DFT results

Ba₂HCl₂F in #129 by HSE06 -> calculated electronic band gap 4.9 eV
FeB-type manganese monoboride in #62 by r2SCAN -> volume 8 A^3/atom [experimental value: volume = 8.58 Å³/atom (diffraction)]
tetragonal zinc diphosphide by HSE06 -> total magnetic moment per atom 0.0 μB per atom
BaAgP in #194 by AFQMC on cohesion (with the RPA's size correction) -> auxiliary-field QMC cohesive energy E_coh 3.52 eV atom⁻¹, ratio of the correlation contribution to the total cohesive energy 51 %